First-principles data

r2SCAN gives Sc2Ag2Ga3 [Cmcm] a reflectance (λ = 450 nm) of 41 %, a reflectance (λ = 550 nm) of 54 %, a reflectance (λ = 633 nm) of 55 % and a reflectance (λ = 650 nm) of 55 %.
r2SCAN gives CoSeS [Pmn21] a bulk modulus B0 of 109 GPa.
r2SCAN gives Sc5Sn2Si2 [Cmce] a shortest Si–Si distance of 2.63 Å, a NN Sc–Si separation of 2.75 Å and a NN Sc–Sn separation of 2.93 Å.
When KTe2O6 (C2/m) is measured, the volume is 14.34 Å³/atom (diffraction). r2SCAN predicts that KTe2O6 [C2/m] has an atomic volume of 14.6 A^3/atom.
r2SCAN predicts that ThMgGe2 [I4/mmm] has a NN Mg–Ge separation of 2.75 Å, a shortest Ge–Ge distance of 2.93 Å and a NN Th–Ge separation of 3.08 Å.
r2SCAN gives Y5ScAl4 [P4/mmm] (remark: metallic, and in good metals electrons carry most of the heat) a B/G ratio of 1.60, a P-wave velocity VP of 5.28 km/s, a shear sound velocity of 3.08 km/s, a Debye sound velocity vD of 3.42 km/s, a Debye temperature TD of 350 K and a minimum lattice thermal conductivity of 0.75 W m-1 K-1.
r2SCAN gives Ba2CaB6O12 [R-3] an electron effective mass in the ab plane of 0.71 m0 and an electron mass parallel to the c-axis of 0.42 m0.
r2SCAN gives Y6CuSe3S2 [C2/m] a NN Y–Cu separation of 2.74 Å, a NN Y–S separation of 2.80 Å and a NN Y–Se separation of 2.90 Å.